Computed values

optPBE-vdW predicts that Cd2Zn2SSe3 (R3m, no. 160) has an energy of formation of -0.66 eV/atom.
BEEF-vdW predicts that TiIn3 (I4/mmm) has a density of states within about 0.2 eV of the Fermi level of 0.582 states/eV per atom and a mean Fermi velocity of 4.036 10⁵ m/s.
HSE06 predicts that Mg2Zn2STe3 (Pmm2, no. 25) has a computed band gap of 2.06 eV.
HSE03+SOC predicts that TaNb3As2P2 (Cm, no. 8) (-3.6% biaxial strain in the (001) plane, other dimensions held) has a computed band gap of 0.00 eV.
MACE-MPA-0+D3(BJ) (machine-learned potential) gives Tl3Ga3SeS2Te3 (P1, no. 1) (remark: without LO-TO splitting) a top optical phonon of 308 cm-1.
r2SCAN gives LiZnAsO4 (I-4, no. 82) a mean lattice thermal conductivity at 300 K of 9.005 W/(m K), a lattice thermal conductivity across the c axis at 300 K of 7.316 W/(m K), a lattice thermal conductivity along the c axis at 300 K of 12.38 W/(m K) and a mean lattice thermal conductivity at 300 K with a single isotope of each element of 9.121 W/(m K).
mBEEF gives CsRbThGeS4 (P2/m) a computed smallest direct gap of 2.711 eV.
PBEsol gives Hf2TaAu (P4/mmm) a bulk modulus of 153 GPa.
PBEsol gives MgCdZn2Se3S (Cm, no. 8) a static permittivity of 9.4.
r2SCAN+rVV10 predicts that Mo3S4Se2 (P3m1, no. 156) (remark: without LO-TO splitting) has a top optical phonon of 402 cm-1.
HSE03 predicts that InLaPt4 (F-43m) has a density of states within about 0.2 eV of the Fermi level of 0.399 states/eV per atom.
MACE-MPA-0 (machine-learned potential) predicts that Hf2CSe (R3m, no. 160) has a bulk modulus of 170 GPa.
BLYP gives LiO (P42/mnm, no. 136) (+0.8% uniaxial strain along [100]) a volume of 10.2 Å³/atom. When unstrained LiO (P63/mmc) is measured, the volume is 8.47 Å³/atom (diffraction).
PBEsol predicts that YPdZn4 (R3m, no. 160) has an energy of formation of -0.40 eV/atom.
DD-RSH-CAM gives Mg4S2SeTe (P4mm) a computed smallest direct gap of 2.928 eV.
LDA predicts that Ba3S2Se (P-3m1) has a hole mass (harmonic mean over directions) of 0.489 m_e.